Calculated properties

With MACE-MPA-0 (machine-learned potential), we obtain for Y4CBi2 (Fmmm) an average volume per atom of 26.8 Å^3/atom.
With GGA-PBEsol, we obtain for Cs2Cu2SSe (Amm2) an average volume per atom of 33.9 Å^3/atom.
Calculations on GaGeTe (C2/m) with PET-OMat-S+D3(BJ) (machine-learned potential) yield an average volume per atom of 27.7 Å^3/atom.
With rev-vdW-DF2, we obtain for TiAsSe4 (P2/m) an average volume per atom of 22.7 Å^3/atom.
When ZrTe (P-6m2) is measured, the volume is 23.68 Å³/atom (diffraction). Calculations on ZrTe (P4/nmm) with PET-MAD-S 1.6+D3(BJ) (machine-learned potential) yield an average volume per atom of 25.3 Å^3/atom.
With r²SCAN, we obtain for IrPd (Fddd) an average volume per atom of 14.4 Å^3/atom.
With r²SCAN, we obtain for LaSc3Co4Ge2Si2 (I4mm) an average volume per atom of 17.0 Å^3/atom.
Calculations on In2GaBSb4 (Pm) with PET-OMAD-S (machine-learned potential) yield an average volume per atom of 28.3 Å^3/atom.
Calculations on Fe13CoIr2 (P4/mmm) with HSE06 yield an average volume per atom of 12.5 Å^3/atom.
With GGA-PBEsol, we obtain for RbAgC2 (P4/mmm) an average volume per atom of 25.9 Å^3/atom.
Calculations on Ca2TiGeO6 (I4/m) with HSE06 yield an average volume per atom of 10.7 Å^3/atom.
With GGA-PBEsol, we obtain for Ca2Mg10AlIn2Ga (C2) an average volume per atom of 23.1 Å^3/atom.
With rVV10, we obtain for AcSbOSe2 (P4/nmm) an average volume per atom of 26.3 Å^3/atom.
With r²SCAN, we obtain for YTi6Sn4 (R-3m) an average volume per atom of 19.9 Å^3/atom.
As measured, PbI2 (R-3m) has a volume of 41.84 Å³/atom (diffraction). Calculations on PbI2 (Cmc2_1) with BEEF-vdW yield an average volume per atom of 48.1 Å^3/atom.
Calculations on In2Ga2Se3Te (Pm) with HSE06+D3(BJ) yield an average volume per atom of 27.1 Å^3/atom.
Calculations on Al4HfZr2C6 (R-3m) with PET-OMAD-S (machine-learned potential) yield an average volume per atom of 11.9 Å^3/atom.
With r²SCAN, we obtain for Ti2Ru3Ga (P-3m1) an average volume per atom of 14.1 Å^3/atom.
In the lab, KTlCl4 (I41/a) shows a volume of 30.33 Å³/atom (diffraction). With GGA-PBEsol, we obtain for KTlCl4 (I4_1/a) an average volume per atom of 29.9 Å^3/atom.
With r²SCAN, we obtain for Nb3O2N (P4/mmm) an average volume per atom of 12.5 Å^3/atom.
Calculations on La3GeN (P4/mbm) with r2SCAN+rVV10+SOC yield an average volume per atom of 25.0 Å^3/atom.
Calculations on TaCo2Al (Fm-3m) with GGA-PBEsol yield an average volume per atom of 12.8 Å^3/atom.
With SevenNet-l3i5 (machine-learned potential), we obtain for V4Fe4Ir5 (I4/m) an average volume per atom of 13.0 Å^3/atom.
Calculations on V2FePt3 (Cmmm) with PET-OMat-S (machine-learned potential) (remark: not the ground state) yield an average volume per atom of 14.0 Å^3/atom.